Task: estimate the PBE+D3(BJ) result for CdF2 (P42/mnm).
Answer: formation energy per atom -2.16 eV atom⁻¹
When CdF2 (Fm-3m) is measured, the formation enthalpy is -700 kJ/mol, or -2.42 eV/atom (298 K, thermochemical tables).

Task: estimate the DFT (PBE) result for Ge4WPbO8 (P2/m) (on the lattice of Ge4WSnO8).
Answer: D(E) averaged from about 0.4 eV below to about 0.4 eV above EF 0.240 states/eV per atom

Q: What does DFT (PBEsol) give for Ga4ScYN6 (Cm, monoclinic) ((100) in-plane biaxial strain of +0.8%)?
A: The hole effective mass (harmonic mean over directions) is 1.377 m0, the total energy per atom referenced to zero strain is 1.076 meV per atom and the mean in-plane stress σ∥ (positive = tensile) is 1.755 GPa.

Task: estimate the optB88-vdW result for MgCd2Zn2O5 (R3m) (remark: doubtful: it includes the strain energy of another functional's geometry).
Answer: formation energy per atom -1.68 eV atom⁻¹

Task: estimate the GFN1-xTB (tight binding) result for hcp Ru (P63/mmc) (-0.8% biaxial strain in the (10-10) plane).
Answer: total energy per atom referenced to zero strain 2.303 meV per atom and mean in-plane stress σ∥ (positive = tensile) -4.065 GPa

Q: What does DFT (PBEsol) give for a 2D sheet of ordered Mg0.5Cd0.5Cl2 (+4% in-plane uniaxial strain perpendicular to the shortest lattice vector, other dimensions fixed)?
A: The calculated bandgap is 4.11 eV.

Task: estimate the r2SCAN meta-GGA result for NbSrO3 (Pm-3m, cubic) (pressure: 20 GPa).
Answer: cell volume per atom 12.1 Å3/atom
Measurements on NbSrO3 (Pnma) at ambient pressure find a volume of 13.07 Å³/atom (diffraction).

Q: What does r2SCAN+D3(BJ)-ATM give for CTi3O8 (R3m, rhombohedral) (remark: doubtful: it includes the strain energy of another functional's geometry)?
A: The formation energy per atom is -2.55 eV atom⁻¹.